First-principles data

| Crystal | Space group | System | Method | Result | measured |
|---|---|---|---|---|---|
| GaAs doped to 10^20.7 cm⁻³ with beryllium and grown at 900 °C with the anion chemical potential a fraction 0.79 of the way from the anion-poor to the anion-rich limit | - | - | VASP (PBEsol with hybrid band edges) | log10 of the hole concentration in cm⁻³ 20.32; acceptor binding energy 0.0202 eV; log10 of the solubility limit in cm⁻³ 20.25 | - |
| ordered LiBr<sub>0.25</sub>Cl<sub>0.75</sub> | Pm-3m | - | DFT-r2SCAN | volumetric mass density 2.50 g/cm3; ΔE vs. competing phases 14 meV/atom | - |
| 20% MoS<sub>2</sub>-alloyed WS<sub>2</sub>:Nb (N_Nb = 10^20.6 cm⁻³, T<sub>growth</sub> = 700 °C, anion share = 1) | - | - | Our DFT code (r2SCAN) | log10 of the hole concentration in cm⁻³ 20.60; dopant chemical potential relative to saturation 0.137 eV | - |
| −2%-strained In<sub>4</sub>As<sub>3</sub>P | - | - | DFT-PBEsol | formation energy relative to the binaries 4.3 meV/atom | - |
| Cr<sub>3</sub>WB<sub>4</sub> | Imm2 | - | DFT-r2SCAN | volumetric mass density 8.95 g/cm3; ΔE vs. competing phases 10 meV/atom; cohesion energy 5.80 eV atom⁻¹; electronic DOS g(E<sub>F</sub>) 0.43 per eV per atom | - |
| In2Ti4N3 | P-3m1 | - | DFT-r2SCAN | enthalpy of formation -1.36 eV atom⁻¹ | - |
| NiNdC<sub>2</sub> | Amm2 | (111) facet | the study of adsorption in BEEF-vdW (on RPBE's structures) | BEEF-vdW error estimate for E<sub>ads</sub>(C) 0.12 eV | - |
| Sn<sub>2</sub>Nb | Fddd | - | r2SCAN+rVV10 | cell volume per atom 22.3 A^3/atom | volume = 22.19 Å³/atom (diffraction) |